First-principles data

Compound & Symmetry & Case & lab value & Functional & Remark & Highest Γ-point phonon frequency [1/cm] \\
\hline
CaRa$_3$O$_4$ & Cmmm & - & - & HISS+SOC & without LO-TO splitting & 448 \\
LuHAt$_2$ & P6$_3$/mmc & - & - & rVV10 & without LO-TO splitting & 843 \\
Heusler AlRu$_2$Nb & - & - & - & optB88-vdW & without LO-TO splitting & 286 \\
CoCr$_2$ & Fd$\bar{3}$m & -1.5% biaxial strain in the (111) plane & - & MEAM (force field) & without LO-TO splitting & 823 \\
rock-salt InP & Fm-3m & -2.25% uniaxial strain along [111], other dimensions held & unstrained InP (zinc blende, F-43m): highest zone-centre phonon = 302 cm⁻¹ (confocal micro-Raman) & DFT-LDA & without LO-TO splitting & 192 \\
GeSe$_2$ & I4$_1$/amd & - & - & vdW-DF3-opt1 & without LO-TO splitting & 155 \\
BiAuS$_2$ & R$\bar{3}$m & - & - & GGA-PBEsol & without LO-TO splitting & 395 \\
CdMg4S4Se & I-4m2 & -1.5% biaxial strain in the (110) plane & - & r²SCAN & without LO-TO splitting & 401 \\
B1 BaO & - & at 4 GPa & BaO (Fm-3m) at ambient pressure: highest zone-centre phonon = 146 cm⁻¹ (infrared TO mode) & r²SCAN & without LO-TO splitting & 130 \\
Sc$_2$LuN & R$\bar{3}$m & - & - & GGA-PBEsol & without LO-TO splitting & 455 \\
Zr$_3$LuN$_4$ & Cmmm & - & - & GGA-PBEsol & without LO-TO splitting & 550 \\
Cr$_2$WV & Fm$\bar{3}$m & - & - & PET-OMAD-S (machine-learned potential) & without LO-TO splitting & 291 \\